Simulation summary

Formula, Space group, Case, measured, Functional, Remark, Result
cubic antiperovskite AgMn3N, -, -, "ordered moment 3.1 μB (powder, for Mn, 4.2 K, neutron diffraction)", r²SCAN+rVV10, not the ground state, DOS near E_F (about ±0.2 eV) 0.254 states/eV per atom; spin polarization P close to the Fermi level -17.24 %; largest on-site spin moment 3.447 μB
CoInPdSc, "F-43m, #216", -, -, HSE, -, DOS near E_F (about ±0.2 eV) 0.318 states/eV per atom; spin polarization P close to the Fermi level 17.14 %; shear modulus (VRH average) 57.22 GPa; E_Hill 146.6 GPa; largest on-site spin moment 1.844 μB; polycrystalline Poisson's ratio ν (Hill average) 0.281
SrRh2B2N, I4/mmm, -, -, HSE, -, DOS near E_F (about ±0.2 eV) 0.137 states/eV per atom; shear modulus (VRH average) 73.12 GPa; E_Hill 194.3 GPa; single-crystal elastic constant C11 237.0 GPa; single-crystal elastic constant C12 188.3 GPa; single-crystal elastic constant C13 124.8 GPa
Nb2CN, Cmc21, -, -, DFT-LDA, -, DOS near E_F (about ±0.2 eV) 0.519 states/eV per atom
PbSiSn2, "I-42d, #122", -1% uniaxial strain along [110], -, AM05, -, DOS near E_F (about ±0.2 eV) 0.075 states/eV per atom
Ag3LaSi2, "Cmmm, #65", on the lattice of LaAg3Al2, -, r²SCAN, -, DOS near E_F (about ±0.2 eV) 0.363 states/eV per atom; directionally averaged bare plasma frequency 5.436 eV; ρ_0λ averaged over transport directions 13.69 10⁻¹⁶ Ω m²
AgInSb, P4/nmm, -, -, OFR2, -, DOS near E_F (about ±0.2 eV) 0.422 states/eV per atom
PtRuScZr, "F-43m, #216", -, -, HSE, -, DOS near E_F (about ±0.2 eV) 0.611 states/eV per atom; mean Fermi velocity ⟨v_F⟩ 4.938 10⁵ m/s; single-crystal elastic constant C11 129.3 GPa; single-crystal elastic constant C12 194.4 GPa; single-crystal elastic constant C44 70.54 GPa
CoNiSi2Zr, "I-4m2, #119", -, -, MS-PBEl, -, DOS near E_F (about ±0.2 eV) 0.397 states/eV per atom; spin polarization P close to the Fermi level 9.21 %; largest on-site spin moment 0.927 μB
ordered Hf0.5Zr0.5Li, "P4mm, #99", -, -, HSE, -, DOS near E_F (about ±0.2 eV) 0.436 states/eV per atom; mean Fermi velocity ⟨v_F⟩ 3.432 10⁵ m/s; shear modulus (VRH average) 23.67 GPa; E_Hill 58.12 GPa; single-crystal elastic constant C11 118.1 GPa; single-crystal elastic constant C12 12.02 GPa
Hf4ZnC2S, P-6m2, -, -, HISS, -, DOS near E_F (about ±0.2 eV) 0.315 states/eV per atom
MoN2Ti2V, "Imm2, #44", -, -, GGA-PBEsol, -, DOS near E_F (about ±0.2 eV) 0.737 states/eV per atom; shear modulus (VRH average) 99.27 GPa; E_Hill 257.7 GPa; directionally averaged bare plasma frequency 2.971 eV; ρ_0λ averaged over transport directions 14.90 10⁻¹⁶ Ω m²; polycrystalline Poisson's ratio ν (Hill average) 0.298
AgGa2Ni2, "P-3m1, #164", -, -, r²SCAN-L, -, DOS near E_F (about ±0.2 eV) 0.466 states/eV per atom
B2BaRh2, "I4/mmm, #139", -, -, OFR2, -, DOS near E_F (about ±0.2 eV) 0.249 states/eV per atom
Heusler InPd2Sc, -, -, -, PBEsol+SOC, -, DOS near E_F (about ±0.2 eV) 0.506 states/eV per atom; mean Fermi velocity ⟨v_F⟩ 6.337 10⁵ m/s
TaSb2, P4/nmm, on the lattice of HfSb2, -, r²SCAN, -, DOS near E_F (about ±0.2 eV) 0.538 states/eV per atom; directionally averaged bare plasma frequency 3.866 eV; basal-plane Drude plasma energy ħω_p 4.346 eV; intraband plasma frequency ω_p (E ∥ c) 2.657 eV; ρ_0λ averaged over transport directions 18.24 10⁻¹⁶ Ω m²; resistivity–mean free path product in the basal plane 14.84 10⁻¹⁶ Ω m²
GePtSiZr, "Pmn21, #31", -, -, WC, -, DOS near E_F (about ±0.2 eV) 0.290 states/eV per atom
Ag3Sc2, "I4/mmm, #139", at 5 GPa, -, MS2, -, DOS near E_F (about ±0.2 eV) 0.591 states/eV per atom
AsCu3Te4, "I-42m, #121", -1% uniaxial strain along [100], -, r²SCAN, -, DOS near E_F (about ±0.2 eV) 0.325 states/eV per atom; strain energy 0.354 meV/atom; uniaxial tensile stress (negative in compression) -0.426 GPa
Cd2LaMg, "R-3m, #166", on the lattice of MgLaAg2, -, HSE, -, DOS near E_F (about ±0.2 eV) 0.463 states/eV per atom; mean Fermi velocity ⟨v_F⟩ 6.692 10⁵ m/s
Al2Mo, "Pmmn, #59", on the lattice of TiAl2, -, HISS, -, DOS near E_F (about ±0.2 eV) 0.444 states/eV per atom
ordered W0.5Mo0.5Pt2, "P4/mmm, #123", +1.6% uniaxial strain along [001], -, GGA-PBEsol, -, DOS near E_F (about ±0.2 eV) 0.677 states/eV per atom; uniaxial tensile stress (negative in compression) 5.084 GPa
Fe5Pt, "Cmmm, #65", -, -, HSE, -, DOS near E_F (about ±0.2 eV) 0.330 states/eV per atom; spin polarization P close to the Fermi level -36.25 %; largest on-site spin moment 3.248 μB
CNbSnTi, "P-6m2, #187", -, -, GGA-PBEsol, -, DOS near E_F (about ±0.2 eV) 0.581 states/eV per atom; shear modulus (VRH average) 88.01 GPa; E_Hill 224.4 GPa; single-crystal elastic constant C11 264.1 GPa; single-crystal elastic constant C12 117.0 GPa; single-crystal elastic constant C13 112.2 GPa